How well do first-principles methods describe C3H4N4 (P-1)?

### Volume
| source | value | notes |
|---|---|---|
| lab | 9.85 Å³/atom | 295 K, diffraction |
| r2SCAN+rVV10 | 9.04 Å³/atom | calculated |